Calculated properties

Q: What does rigid-ion Morse (force field) give for Li₂O [Fm3̄m] (-1% biaxial strain in the (001) plane)?
A: The average volume per atom is 8.2 Å³/atom.
When unstrained Li2O (Fm-3m) is measured, the volume is 8.19 Å³/atom (diffraction).

Q: What does PET-OMat-S+D3(BJ) (machine-learned potential) give for ZnO [F4̄3m]?
A: The average lattice thermal conductivity at 300 K is 54.15 W/m-K and the orientation-averaged phonon thermal conductivity at 300 K for isotopically pure material is 60.51 W/m-K.
In the lab, ZnO (P63mc) shows a thermal conductivity of 0.6 W/(cm K).

Q: What does PET-OMAD-S (machine-learned potential) give for SiGeO4 [I41md]?
A: The bulk modulus is 253 GPa.

Task: estimate the PET-OMAD-S (machine-learned potential) result for Heusler PbPd₂Y [Fm3̄m].
Answer: polycrystalline longitudinal sound velocity 3.561 km s⁻¹, shear sound speed (polycrystalline) 1.540 km s⁻¹ and Debye characteristic temperature from elastic data 192.5 K
In experiments on it, the Debye temperature is 198 K (calorimetric, specific heat).

Task: estimate the DFT-PBEsol result for hcp Mg [P63/mmc].
Answer: C13 23.19 GPa, C33 71.31 GPa, C44 19.92 GPa, Poisson's ratio (Hill) 0.281, polycrystalline longitudinal sound velocity 5.979 km s⁻¹ and shear sound speed (polycrystalline) 3.297 km s⁻¹
When it is measured, the C13 is 21.57 GPa (single crystal, 300 K), the C33 is 61.55 GPa (hexagonal, single crystal, 298 K), the C44 is 16.4 GPa (experimental value quoted from the AIP Handbook), the Poisson's ratio is 0.29 (isotropic), the longitudinal speed of sound is 5.77 km/s (ultrasonic) and the transverse speed of sound is 3050 m/s (mean value).

Task: estimate the DFT-PBEsol result for Rh [Fm-3m].
Answer: bulk modulus 297 GPa
Experiment gives Rh (Fm-3m) a bulk modulus of 270.4 GPa (300 K).

Task: estimate the MACE-MPA-0 (machine-learned potential) result for AlGa₂P₂As [P3m1] (remark: without LO-TO splitting).
Answer: highest-frequency Γ mode without LO–TO splitting 411 cm⁻¹

Q: What does DFT-PBEsol give for In [I4/mmm]?
A: The phonon-limited in-plane resistivity ρab at 300 K is 7.558 μΩ·cm, the c-axis electron-phonon resistivity at 300 K is 8.079 μΩ·cm, the λep is 0.926 and the electron mean free path at 300 K is 9.433 nm.
In the lab, it shows a resistivity of 8.33 μΩ cm (in the basal plane, 298 K), a resistivity of 8 μΩ cm (tetragonal, single crystal, along c, 298 K) and an electron–phonon coupling constant of 0.69 (by McMillan's formula, inverted McMillan formula from Tc and the Debye temperature).

Task: estimate the DFT (LDA) result for GaAl2PSb2 [P3m1].
Answer: average volume per atom 25.2 Å³/atom

Q: What does hybrid DFT (HSE06) give for zinc blende InP [F4̄3m] (+3% uniaxial strain along [001])?
A: The calculated electronic band gap is 1.36 eV.
In the lab, unstrained InP (sphalerite, F-43m) shows a band gap of 1.3 eV.

Q: What does DFT-PBE give for ordered Li₂Se₀.₂₅S₀.₇₅ [Pm3̄m]?
A: The bulk modulus is 39 GPa.

Q: What does DFT-PBEsol give for ordered In₀.₇₅Ga₀.₂₅Sb [P4̄3m]?
A: The polycrystalline longitudinal sound velocity is 3.626 km s⁻¹, the shear sound speed (polycrystalline) is 1.981 km s⁻¹ and the Debye characteristic temperature from elastic data is 204.9 K.